Calculations on CdHg5Te6 in Pm with AM05 yield a formation enthalpy of -0.22 eV per atom. With PBEsol, we obtain for scandium indium aluminum nitride (ScInAl2N4) in P2/m, #10 (remark: without LO-TO splitting) a top zone-centre optical mode of 657 1/cm. In experiments on YIn3 (Pm-3m) at ambient pressure, the volume is 24.33 Å³/atom (diffraction). With r2SCAN, we obtain for intermetallic YIn3 in Fm-3m, #225 (P = 3 GPa) an average volume per atom of 24.8 Å3/atom. With PBEsol, we obtain for intermetallic Ta2MoLi in Fm-3m, #225 (in the Ta2MoZn lattice) a calculated band-gap energy of 0.00 eV. Calculations on lithium niobium oxide (LiNbO3) in C2/m, #12 with PBEsol yield an orientationally averaged effective hole mass (harmonic average) of 1.472 m₀. Calculations on ZrTa3Si4 in Pm with RPBE yield a calculated band-gap energy of 0.00 eV. With PBE+U, we obtain for lead manganese fluoride (PbMnF4) in I4_1/a, #88 a largest local spin magnetic moment μ_spin of 4.670 μB. Calculations on intermetallic Mg7Li in P-6m2, #187 with vdW-DF-cx yield a formation enthalpy of -0.02 eV per atom. Calculations on barium bismuth tantalum oxide (Ba2BiTaO6) in R-3, #148 with MACE-MPA-0+D3(BJ) (machine-learned potential) yield an energy difference ΔE with respect to the Amm2 phase of -98.40 meV per atom. As measured, PbSe (Fm-3m) has a formation enthalpy of -99.2 kJ/mol (give or take 0.031, by oxide-melt solution calorimetry). With r2SCAN+rVV10+SOC, we obtain for rock-salt PbSe in Fm-3m (started as rocksalt) a formation enthalpy of -0.57 eV per atom. With PBEsol, we obtain for As in Pm-3m, #221 a density of states N(E) averaged over approximately EF ± 0.2 eV of 0.407 states/eV per atom and an average Fermi velocity of 16.54 10⁵ m/s. With SevenNet-0 (machine-learned potential), we obtain for zirconium tungsten carbide (ZrWC2) in P-6m2, #187 (+2.4% [1-100] uniaxial strain, lateral dimensions fixed) an elastic strain energy of 6.712 meV per atom and a uniaxial stress σ (positive in tension) of 7.685 GPa. With r2SCAN, we obtain for orthorhombic NaOH (under biaxial strain of +4.5% in the (001) plane, other dimensions fixed) (remark: doubtful) a shortest center-to-vertex distance in the Na coordination polyhedron of 2.281 Å. With LAK, we obtain for lutetium indium gallium oxide (LuInGa2O6) in P-3m1, #164 an electron effective mass m* of 0.32 m₀. Calculations on PbZn3SeSTe2 in Cm, #8 with PET-OMat-S (machine-learned potential) yield an average volume per atom of 28.2 Å3/atom. Calculations on tetragonal CsPb2Cl5 in I4/mcm (on the lattice of CsPb2Br5) with LDA yield an orientationally averaged effective hole mass (harmonic average) of 2.288 m₀. Calculations on lutetium silver sulfide (LuAgS2) in I4_1/amd, #141 ((100) biaxial strain, ε = +1.6%) with PET-OMat-S (machine-learned potential) (remark: without LO-TO splitting) yield a top zone-centre optical mode of 307 1/cm. With PBE, we obtain for VHf3S4Se4 in P-3m1 a density of states N(E) averaged over approximately EF ± 0.4 eV of 0.257 states/eV per atom, a spin polarization ratio near the Fermi energy of 58.59 % and a largest local spin magnetic moment μ_spin of 1.564 μB. In experiments on CrN (Fm-3m), the Young's modulus is 400 GPa (298 K) and the Poisson's ratio is 0.22 (film). In experiments on CrN (phase not stated), the ordered moment is 2.36 μB (for Cr, 4.2 K, low-temperature distorted phase, neutron diffraction). With optB86b-vdW, we obtain for chromium nitride (CrN) in I4/mmm, #139 a density of states N(E) averaged over approximately EF ± 0.4 eV of 0.788 states/eV per atom, a GH of 146.3 GPa, an aggregate Young's modulus Y (VRH) of 371.6 GPa, a largest local spin magnetic moment μ_spin of 2.264 μB, a Voigt-Reuss-Hill Poisson ratio ν_VRH of 0.269 and an aggregate compressional wave velocity VP of 8.585 km s⁻¹. Calculations on magnesium zinc oxide (MgZn4O5) in R3m, #160 with PBEsol yield an electron effective mass m* of 0.17 m₀. Measurements on unstrained CdCr2S4 (normal cubic spinel, Fd-3m) find an ordered moment of 3 μB (single crystal, for Cr, 2 K, SQUID magnetometry). Calculations on spinel CdCr2S4 in Fd-3m, #227 ((001) biaxial strain, ε = +1%) with r2SCAN yield a largest local spin magnetic moment μ_spin of 2.809 μB, an elastic strain energy of 1.206 meV per atom and an average in-plane stress (tensile positive) of 0.991 GPa. Calculations on magnesium tin sulfide (MgSnS2) in P4/mmm, #123 with PBE yield a frequency of the lowest Γ-point optical mode (negative values denote imaginary frequencies) of 63.05 1/cm. With PBEsol, we obtain for titanium tantalum carbide (TiTaC) in Imma, #74 ((001) biaxial strain, ε = +1.5%) an average volume per atom of 13.2 Å3/atom. With r2SCAN, we obtain for NaCl-type SrTe (ε_[111] = -1%, uniaxial) an average volume per atom of 37.5 Å3/atom.